Computed values

At the G0W0 from HSE06 level, HfSe2S (P21/m) (start: HSE06) shows a min. E_g^dir (G0W0, HSE06 start) of 1.31 eV and an E_g^dir − E_g (HSE06+G0W0) of 0.19 eV.
Measurements on Bi2MgO6 (P42/mnm) find a band gap of 1.66 eV (trirutile, powder, UV-Vis diffuse reflectance). At the G0W0 from HSE06 level, trirutile-type magnesium bismuthate (start: HSE06) shows a min. E_g^dir (G0W0, HSE06 start) of 1.59 eV and an E_g^dir − E_g (HSE06+G0W0) of 0.00 eV.